Calculated properties

[r2SCAN+rVV10] SrMg2Sb2 [P-3m1]: atomic volume = 30.0 Å^3/atom; vs observed: volume = 29.96 Å³/atom (diffraction)
[PBEsol+DMFT at 600 K with a fixed double counting] Hf6Co8Be15 [Fm-3m, No. 225]: relative DMFT spectral weight of the magnetic ions at the poorer gap edge (taken as 0 for no gap or a gap set by a wide band) = 0.00 %
[r2SCAN+DMFT at 600 K with no U on the anions and a fixed double counting, paramagnetic] Co2PS3 [P2_1, No. 4], double counting: fixed, bands: r2scan, kelvin: 600: DMFT gap in the paramagnetic phase = 0.0 eV, maximum persistent local magnetic moment along one axis in the paramagnetic state (DMFT) = 0.47 μB, highest DMFT-calculated instantaneous local moment along the quantization axis = 1.36 μB
[r²SCAN] Rb2Sr(SeO4)2 [R-3m, No. 166]: total magnetic moment per atom = 0.00 μB per atom
[the RPA on a reaction (on r2SCAN's orbitals, with some energies from r2SCAN)] ZnSn2O5 [Cmcm, No. 63] (remark: from its rivals): RPA average voltage vs. Li down to 1.5 V = 2.00 V
[r2SCAN+U] FeCrTeO6 [P42nm]: shear modulus = 108 GPa, tensile modulus = 277 GPa
[r²SCAN] Ni2In-type dicobalt germanide, (10-12) surface (remark: perhaps lowered by a distortion): E_surf = 1.40 J/m²
[r²SCAN] Sc3Ni8Ag [R3m, No. 160]: shear modulus = 73 GPa, tensile modulus = 190 GPa
[r²SCAN] MnFeAl4 [P4/mmm, No. 123]: shear modulus = 90 GPa, tensile modulus = 215 GPa
[r2SCAN+rVV10] Cu4TiS4 [I-42m]: shear modulus = 40 GPa, tensile modulus = 104 GPa
[r²SCAN] La3Nb8O24 [C2/m, No. 12]: shear modulus = 78 GPa, tensile modulus = 206 GPa
[HSE06] Ba13Nb14O42 [P-1, No. 2]: ρ = 6.62 g/cc, energy above the convex hull of competing phases = 17 meV/atom
[r²SCAN] Ag2CdSiSe3S [Cm, No. 8]: total magnetic moment per atom = 0.00 μB per atom
[r²SCAN] LiCaBi [Pnma, No. 62], (210) surface: E_surf = 0.61 J/m²
[r2SCAN+rVV10] Si3As4 [P-43m, No. 215]: atomic volume = 21.4 Å^3/atom
[r²SCAN] CuAl2-type iron hemiboride: increase in the magnetic moments when the cell volume grows by 1% = 0.83 %